Computed values

DFT (r2SCAN) predicts that a neutral Hf vacancy ($\mathrm{V_{Hf}}$) in HfAl$_3$ (C2/m) (cell size N$_{atoms}$ = 32) has an average outward movement of the atoms coordinating the defect site of -0.049 Å and a maximum host-atom displacement of 0.119 Å.
DFT-LDA predicts that CdZnS2 (P3m1) has an atomic volume of 21 Å^3/atom.
DFT (PBE) predicts that a neutral Ru vacancy ($\mathrm{V_{Ru}}$) in TiTaRu$_2$ (Fm$\bar{3}$m) (cell size N$_{atoms}$ = 32) (remark: doubtful) has a N(E) within ~0.4 eV of E$_F$ of 0.666 states/eV per atom.
DFT (PBEsol) gives the (100) surface of Si2CN4 (Aea2) (5.5 Å film) a specific surface energy of 1.3 J m⁻².
DFT (r2SCAN) predicts that a neutral La vacancy in LaSbTe (P4/nmm) (24-atom cell) has an average outward movement of the atoms coordinating the defect site of 0.006 Å and a maximum host-atom displacement of 0.097 Å.
DFT-LDA predicts that the (010) face of ZnTiMoO$_6$ (Cm) (7.3 Å slab) has a theoretical direct gap E$_g$,dir of 2.554 eV.
When SrRuO3 (Pnma) is measured, the ordered moment is 1.4 μB (perovskite, for Ru, neutron diffraction). DFT (r2SCAN) gives SrRuO$_3$ (Pnma) (remark: doubtful: differences from other cells or methods may come from unequal k-meshes, smearings or other settings) a maximum atom-resolved spin moment of 1.145 Bohr magnetons.
DFT (r2SCAN) gives Sn$_2$ZrTiS$_8$ (P2/m) a N(E) within ~0.4 eV of E$_F$ of 0.099 states/eV per atom.
DFT (PBEsol) predicts that a neutral Zn vacancy ($\mathrm{V_{Zn}}$) in B2 TiZn (Pm$\bar{3}$m) (cell size N$_{atoms}$ = 32) (remark: doubtful: the moment doesn't fit the electron count, so bands are partly filled on this k-mesh) has a theoretical electronic gap between occupied and empty levels of 0.000 eV.
DFT (PBEsol) gives the (11$\bar{2}$0) face of GeSiCSn (P3m1) (7.4 Å slab) an IP of 4.6 eV.
DFT (r2SCAN) gives a neutral Mg-on-Ag antisite in YAgMg (P31m) (27-atom cell) a N(E) within ~0.4 eV of E$_F$ of 0.824 states/eV per atom.
As measured, bulk SnO2 (rutile, P42/mnm) has a band gap of 3.8 eV (powder, UV-vis-NIR diffuse reflectance). revPBE+D3(BJ) gives the (001) face of rutile SnO$_2$ (6.5 Å slab) a theoretical direct gap E$_g$,dir of 0.670 eV.
DFT (r2SCAN) gives Ba substituting for Ag in Ag (Fm-3m) (3.7% Ba) a unit-cell parameter a of 4.176 Å, an average distance from the dopant site to its 12 nearest neighbors of 3.060 Å and a relative change in volume per atom of 5.237 %.
DFT (PBEsol) predicts that the (100) surface of PtNiGeSi (Pmn21) (7.0 Å film) has a specific surface energy of 1.7 J m⁻².
PET-OMAD-S (machine-learned potential) gives Ge incorporated on the As sublattice ($\mathrm{Ge_{As}}$) (site 6 of 6) in In$_3$Ga$_2$AlAs$_6$ (P3m1) (1 out of 18) a ΔE$_{sub}$ of 1.2 eV.
DFT (r2SCAN) gives the (11$\bar{2}$0) face of TaMoC$_2$ (P$\bar{6}$m2) (7.4 Å slab) a WF of 4.2 eV.
DFT (PBE) predicts that InAl$_2$N$_3$ (Cmc2$_1$) has a theoretical widest DOS gap near the Fermi level E$_F$ of 2.161 eV and a theoretical electronic gap between occupied and empty levels of 2.161 eV.
DFT (r2SCAN) gives Ge substituting for As in CuAu-ordered GaAlAs2 (P-4m2) (1 in 16) a theoretical widest DOS gap near the Fermi level E$_F$ of 1.145 eV and a theoretical electronic gap between occupied and empty levels of 0.000 eV.
DFT (PBE) gives a slab cut parallel to the (010) plane of TiSi (roughly 9 Å in thickness, outermost Si sites occupied by Al) a WF of 4.2 eV.
DFT (PBE) gives InCu$_3$O$_2$ (R$\bar{3}$m) (remark: doubtful) a formation energy from the elements of -0.5 eV/atom.
GFN1-xTB (tight binding) predicts that Sn substituting for Ge in simple cubic Ge (Pm-3m) (1 in 32) has a N(E) within ~0.4 eV of E$_F$ of 0.488 states/eV per atom.
hybrid DFT (HSE06) gives the (111) surface of vacancy-ordered double perovskite Rb2PdCl6 (Fm-3m) (22.7 Å film) a theoretical energy gap of 2.4 eV.
DFT (PBE) gives Al$_5$Sb$_2$P$_2$As (C2) a mean bond length at the P site for 4-fold coordination of 2.410 Å and a mean bond length at the Sb site for 4-fold coordination of 2.665 Å.
DFT (r2SCAN) gives In$_2$GaAlSb$_3$As (Cm) (remark: doubtful: it includes the strain energy of another functional's geometry) an E$_{mix}$ (ref. In$_2$GaAlSb$_4$ and In$_2$GaAlAs$_4$, both Cm) of 4.146 meV/atom.